First-principles data

We ran DFT (PBE) on AuGa2 [Fm-3m] and found that its electronic density of states near the Fermi level (within about 0.2 eV) is 0.312 states/eV per atom and its average v_F is 11.17 10⁵ m/s.

We ran RPBE on scandium orthoaluminate [R3c, No. 161] and found that its Debye characteristic temperature from elastic data is 765.4 K.

When C15 TiCo2 is calculated with DFT (PBE), the density is 7.446 g/cm³, the mean NN distance is 2.491 angstrom, the length of lattice vector a is 6.662 angstrom and the mean distance between the titanium site and the 16 closest atoms is 2.793 angstrom. In the lab, it shows a = 6.704 Å (cubic).

We ran SCAN on ordered Ge0.25Si0.75O2 [C2, No. 5] and found that its V/N is 14 Å3/atom.

We ran SevenNet-0 (machine-learned potential) on Al3As2Sb [Cm, No. 8] and found that its V/N is 25 Å3/atom.

When Zr2Sn3Se10 [C2/m, No. 12] (under biaxial strain of +3% in the (100) plane, other dimensions fixed) is calculated with DFT-LDA, the electronic density of states near the Fermi level (within about 0.4 eV) is 0.292 states/eV per atom.

When zirconium(IV) iodide [P-43m, No. 215] (-1% biaxial strain parallel to (001)) is calculated with mBJ (remark: doubtful), the m_e* is 2.12 mₑ.

We ran TASK on B3Sb2As [Imm2, No. 44] (-1.5% biaxial strain parallel to (001)) and found that its hole conductivity effective mass (directional harmonic mean) is 0.180 mₑ.

When RuFe3Si4 [R3] (-1% biaxial strain in the (0001) plane) is calculated with DFT (PBEsol), the strain energy E_s is 3.455 meV atom⁻¹ and the average in-plane stress (tensile positive) is -4.875 GPa.

When Ga2Al3P2As3 [Imm2] is calculated with GW (G0W0 from PBE), the calculated E_g (direct) is 2.110 eV.

When ordered Ge0.75Si0.25 [P3m1, No. 156] (+1.5% biaxial strain parallel to (0001)) is calculated with r2SCAN meta-GGA, the minimum optical phonon frequency ω_min at the Γ point (imaginary modes negative) is 57.04 cm^-1.

We ran DFT (PBEsol) on Li2BiNbO6 [R-3, No. 148] and found that its hole conductivity effective mass (directional harmonic mean) is 2.025 mₑ.

When WMoN2 [Amm2] is calculated with PET-OMAD-S (machine-learned potential), the bulk modulus is 342 GPa.

We ran DFT (PBE) on CaZrAg2Pb2 [P-62m, No. 189] (remark: doubtful) and found that its Hill-averaged shear modulus G_H is 27.88 GPa, its Hill-averaged Young's modulus is 72.67 GPa, its single-crystal elastic constant C11 is 96.35 GPa, its single-crystal elastic constant C12 is 43.54 GPa, its single-crystal elastic constant C13 is 46.69 GPa and its single-crystal elastic constant C33 is 87.44 GPa.

We ran PET-OMAD-S (machine-learned potential) on tetragonal hafnium(IV) oxide and found that its V/N is 11 Å3/atom. Experimentally, HfO2 (P21/c) has a volume of 11.53 Å³/atom (diffraction).

We ran PBEsol+D3(BJ) on InGaSe2 [P3m1] (-0.75% biaxial strain in the (0001) plane) and found that its hole conductivity effective mass (directional harmonic mean) is 0.215 mₑ.